Hf3ZrS8 in R-3m by r2SCAN+D3(BJ) → hole effective mass (harmonic mean over directions) 0.774 m₀
KIBr in Cm by HSE (remark: doubtful) → hole effective mass (harmonic mean over directions) 0.271 m₀
SrAu₂GeS₂Se₂ in P2₁2₁2, ordered P21212 structure with 54% unlike-atom pairs by GGA-PBEsol → hole effective mass (harmonic mean over directions) 0.469 m₀
C₆H₂B₂Cl₂O₄ in P-1, pressure: 6 GPa by vdW-DF2 (remark: doubtful) → hole effective mass (harmonic mean over directions) 1.327 m₀
C₅H₅NO₃S in P2₁/c, pressure: 4 GPa by r2SCAN+D3(BJ) (remark: doubtful) → hole effective mass (harmonic mean over directions) 5.735 m₀
B2 SrTe, pressure: 1 GPa by DFT-LDA (remark: doubtful: the gap is so narrow that the bands may be inverted) → hole effective mass (harmonic mean over directions) 0.253 m₀
CaSnCd2O4 in P1 by GGA-PBEsol (remark: doubtful) → hole effective mass (harmonic mean over directions) 1.635 m₀
LaOsSbO6 in P312 by optPBE-vdW (remark: doubtful) → hole effective mass (harmonic mean over directions) 2.170 m₀
C4H7I2NS2 in Cc, at 10 GPa by PBEsol+D3 → hole effective mass (harmonic mean over directions) 1.220 m₀
Ga₂AlPAs₂ in P3m1, pressure: 3 GPa by r²SCAN → hole effective mass (harmonic mean over directions) 0.212 m₀
Y₂ScGaN₄ in C2/m by DFT-LDA → hole effective mass (harmonic mean over directions) 0.497 m₀
CsNiF₃ in Pm-3m by PBEsol+U → hole effective mass (harmonic mean over directions) 2.181 m₀, largest atomic spin magnetic moment 1.773 μB [experiment: CsNiF3 (P63/mmc): ordered moment = 2.26 μB (for Ni, neutron diffraction)]
CsNa₂TaSe₃O in Cm, pressure: 2 GPa by r²SCAN → hole effective mass (harmonic mean over directions) 1.154 m₀
GeH₃F₂NOS in P-1, pressure: 0.5 GPa by rev-vdW-DF2 (remark: doubtful) → hole effective mass (harmonic mean over directions) 4.481 m₀
Cs₂NiF₆ in Fm-3m by vdW-DF → hole effective mass (harmonic mean over directions) 4.445 m₀
Hg₂Mg₃S₄Se in R3m, +3% shear deformation between [11-20] and [0001] by GGA-PBEsol → hole effective mass (harmonic mean over directions) 0.248 m₀, E(ε) − E(0) 0.993 meV per atom, τ_shear 0.436 GPa
zinc-blende InP, +2.25% shear deformation between [001] and [110] by TASK → hole effective mass (harmonic mean over directions) 0.234 m₀ [experiment: unstrained InP (sphalerite, F-43m): hole mass = 0.4 m_e]
C₂F₆Zn in P2₁/c, pressure: 2 GPa by r2SCAN+D3(BJ) (remark: doubtful) → hole effective mass (harmonic mean over directions) 3.162 m₀
cubic SrTiO₃ by OFR2 (remark: doubtful) → hole effective mass (harmonic mean over directions) 1.140 m₀
KBa2O6I in R-3 by GAM → hole effective mass (harmonic mean over directions) 2.733 m₀, median ħω of optical transitions 8.706 eV
InTaO₄ in Cmcm, -2.4% equibiaxial strain in (001) by GGA-PBEsol → hole effective mass (harmonic mean over directions) 1.436 m₀, E(ε) − E(0) 8.298 meV per atom, average in-plane stress (σxx + σyy)/2 (tensile > 0) -3.700 GPa
orthorhombic KCNS, uniaxial [100] strain of +3%, laterally clamped by SCAN (remark: doubtful) → hole effective mass (harmonic mean over directions) 1.584 m₀
N in P6₃/mmc, -1% equibiaxial strain in (0001) by HSE06+D3 (remark: doubtful) → hole effective mass (harmonic mean over directions) 3.324 m₀
C₄HN₅ in P2₁/c, +0.5% axial strain in the [100] direction by rVV10 → hole effective mass (harmonic mean over directions) 5.419 m₀
IrAsO₂F₆ in Cmmm by r2SCAN+D3(BJ) (remark: doubtful) → hole effective mass (harmonic mean over directions) 5.647 m₀
MgZn₄STe₄ in I-4m2, +1.5% axial strain in the [110] direction by r²SCAN → hole effective mass (harmonic mean over directions) 0.315 m₀, E(ε) − E(0) 0.788 meV per atom, uniaxial tensile stress (negative in compression) 0.638 GPa
Rb₂CdGeSe₄ in I-4 by GGA-PBEsol → hole effective mass (harmonic mean over directions) 0.646 m₀, median ħω of optical transitions 4.785 eV
NaAlSiSe₄ in I-4, keeping the AgAlSiSe₄ lattice by GGA-PBEsol (remark: doubtful) → hole effective mass (harmonic mean over directions) 1.381 m₀
K₄Cu₂AsSb in Amm2, uniaxial [100] strain of -3%, laterally clamped by revTPSS → hole effective mass (harmonic mean over directions) 1.616 m₀
Sr₄PBr₅ in C2/m by BLYP → hole effective mass (harmonic mean over directions) 0.997 m₀
NaAlS₂ in R-3m by PBEsol+U (remark: doubtful) → hole effective mass (harmonic mean over directions) 0.741 m₀
Fr₂TeCl₆ in Fm-3m by MGGAC → hole effective mass (harmonic mean over directions) 3.082 m₀, median ħω of optical transitions 8.961 eV